GGA-PBEsol predicts that chalcopyrite zinc silicon nitride (remark: without LO-TO splitting) has an ω_max(Γ) of 879 cm^-1.

GGA-PBEsol gives hexagonal YPtP [P-6m2] (remark: without LO-TO splitting) an ω_max(Γ) of 328 cm^-1.

GGA-PBEsol predicts that cubic TiCu2Al [Fm-3m] (under biaxial strain of +2% in the (110) plane) (remark: without LO-TO splitting) has an ω_max(Γ) of 300 cm^-1.

GGA-PBEsol predicts that monoclinic MgAs2O6 [C2/m] (at the lattice parameters of MgV2O6) (remark: without LO-TO splitting) has an ω_max(Γ) of 931 cm^-1.

r²SCAN gives tetragonal Mn4Pd4Ge [I4/mmm] (at the lattice parameters of Ag4Pd4Ge) (remark: without LO-TO splitting) an ω_max(Γ) of 228 cm^-1.

r²SCAN+rVV10 predicts that rhombohedral Si2Br [R-3m] (remark: without LO-TO splitting) has an ω_max(Γ) of 522 cm^-1.

r²SCAN predicts that tetragonal Y6Pd2LiHg3 [I4mm] (remark: without LO-TO splitting) has an ω_max(Γ) of 326 cm^-1.

PET-MAD-S 1.6 (machine-learned potential) gives monoclinic SnHgTeSe [Cm] (remark: without LO-TO splitting) an ω_max(Γ) of 159 cm^-1.

HSE03 predicts that ZnSe [Fm-3m] (+1% biaxial strain in the (001) plane) (remark: without LO-TO splitting) has an ω_max(Γ) of 71 cm^-1. Measurements on unstrained ZnSe (zinc blende, F-43m) find a highest zone-centre phonon of 205 cm⁻¹ (powder, 300 K, Raman scattering).

GGA-PBEsol gives orthorhombic Ba2Bi2O5 [Ima2] (at the lattice parameters of Ba2In2O5) (remark: without LO-TO splitting) an ω_max(Γ) of 635 cm^-1.

r²SCAN predicts that Heusler ZrRu2Sn (remark: without LO-TO splitting) has an ω_max(Γ) of 215 cm^-1.

GGA-PBEsol gives rhombohedral Mg2HgZnSe4 [R3m] (remark: without LO-TO splitting) an ω_max(Γ) of 313 cm^-1.